1. MnFe2Pt2Ni5 in P4mm: PBEsol formation energy -0.02 eV per atom
2. InNb<sub>2</sub>Rh<sub>2</sub>Sb in I-42d, tetragonal: PBEsol shear modulus (Hill average) 66.32 GPa, Young's modulus (Hill average) 176.2 GPa, elastic constant C11 255.8 GPa, elastic constant C12 128.0 GPa, elastic constant C13 128.9 GPa
3. Hf5Ru4Co in P4/mmm: LDA density of states within about 0.2 eV of the Fermi level 0.422 states/eV per atom
4. CdCsPrSe<sub>3</sub> in Cmcm, orthorhombic, -2% equibiaxial strain in (001): PBEsol lattice constant a 4.249 Å, lattice constant b 15.46 Å, lattice constant c 11.28 Å, density 5.587 g/cm³, mean distance to the nearest neighbour 2.813 Å, shortest distance from Se to its first shell of neighbours 2.592 Å [experiment: CdCsPrSe3 (Cmcm): a = 4.356, b = 15.747, c = 11.348 Å (153 K, diffraction, on the paper's own axes); unstrained CdCsPrSe3 (orthorhombic, Cmcm): density = 5.318 g/cm³ (153 K, calculated from X-ray cell)]
5. Ga<sub>8</sub>LaSr in C2/m, monoclinic, +1% equibiaxial strain in (001): r2SCAN volume 20.9 Å³ per atom
6. AgBiSb<sub>2</sub>Te<sub>4</sub> in Pmmm, orthorhombic: MS-PBEl (remark: doubtful) density of states within about 0.4 eV of the Fermi level 0.485 states/eV per atom
7. AlCoCuTi in F-43m, cubic: r2SCAN density of states within about 0.2 eV of the Fermi level 0.857 states/eV per atom, mean Fermi velocity 2.584 10⁵ m/s, shear modulus (Hill average) 72.66 GPa, Young's modulus (Hill average) 191.3 GPa, elastic constant C11 228.8 GPa, elastic constant C12 146.3 GPa
8. Ga2Al3As5 in Cm: PET-OMAD-S (machine-learned potential) formation energy -0.38 eV per atom
9. CrN<sub>5</sub>Ti<sub>4</sub> in R-3m, rhombohedral: r2SCAN calculated band gap 0.00 eV
10. Al<sub>2</sub>Ge<sub>3</sub>Zr<sub>5</sub> in R-3m, rhombohedral: PET-OMat-S (machine-learned potential) shear modulus (Hill average) 29.04 GPa, Young's modulus (Hill average) 78.72 GPa, elastic constant C11 103.4 GPa, elastic constant C12 77.89 GPa, elastic constant C13 80.81 GPa, elastic constant C33 143.8 GPa
11. MoNb<sub>2</sub>Ni in Fm-3m, cubic, with the lattice vectors of Nb<sub>2</sub>MoRu: PBEsol bulk modulus 188 GPa
12. ordered Mg<sub>0.5</sub>Zn<sub>0.5</sub>O in Pm, monoclinic: PBEsol volume 11.9 Å³ per atom
13. Ba<sub>3</sub>Lu<sub>2</sub>Se<sub>6</sub> in I4/mmm, tetragonal: vdW-DF2 (remark: doubtful: it includes the strain energy of another functional's geometry) formation energy -2.09 eV per atom
14. Ba<sub>2</sub>OsP<sub>2</sub> in I4/mmm, tetragonal, pressurized to 2 GPa: TM net magnetic moment 0.05 μB per atom
15. Bi<sub>2</sub>O<sub>6</sub>PbSr in R3, rhombohedral: HSE06 onset of strong absorption (10 per μm) 3.131 eV, reflectance at 589 nm 17.00 %, refractive index at 589 nm 2.403, extinction coefficient at 589 nm 0.000, refractive index at 193 nm 2.509, extinction coefficient at 193 nm 1.493
16. GaIr in R-3m, rhombohedral: PBEsol formation energy -0.28 eV per atom [experiment: GaIr (Pm-3m): formation enthalpy = -86.6 kJ/mol (give or take 0.019, by direct synthesis calorimetry)]
17. CdHg<sub>5</sub>S<sub>2</sub>Te<sub>4</sub> in P3m1, trigonal: Stillinger-Weber (force field) shear modulus (Hill average) 17.21 GPa, Young's modulus (Hill average) 46.20 GPa, elastic constant C11 74.09 GPa, elastic constant C12 38.15 GPa, elastic constant C13 34.79 GPa, elastic constant C33 77.09 GPa
18. In2Al6Sb5As3 in P3m1: r2SCAN volume 28.3 Å³ per atom
19. O<sub>5</sub>V<sub>2</sub> in P-1, triclinic: PET-MAD-S 1.6+D3(BJ) (machine-learned potential) volume 12.9 Å³ per atom [experiment: O5V2 (Pmmn): volume = 12.65 Å³/atom (diffraction)]
20. Fe<sub>2</sub>O<sub>2</sub>ScY<sub>5</sub> in Amm2, orthorhombic, with the lattice vectors of Y<sub>5</sub>ScGa<sub>2</sub>O<sub>2</sub>: r2SCAN density of states within about 0.2 eV of the Fermi level 0.635 states/eV per atom, spin polarisation near the Fermi level -5.68 %, largest spin moment on one atom 2.497 μB
21. F<sub>6</sub>TlV in R-3, rhombohedral: SevenNet-0 (machine-learned potential) (remark: doubtful: it relaxed to a cell whose proportions differ from the given one's by over 8%) volume 20.5 Å³ per atom
22. C7H4BrNS in P21: DD-r²SCANH calculated band gap 4.77 eV
23. ordered Hg<sub>0.2</sub>Zn<sub>0.8</sub>Se<sub>0.2</sub>Te<sub>0.8</sub> in Cm, monoclinic, pressurized to 4.5 GPa: PBEsol mean electron effective mass 0.07 electron masses
24. CoMnO<sub>6</sub>Y<sub>2</sub> in R-3, rhombohedral: HSE06 (remark: doubtful: it includes the strain energy of another functional's geometry) formation energy -2.58 eV per atom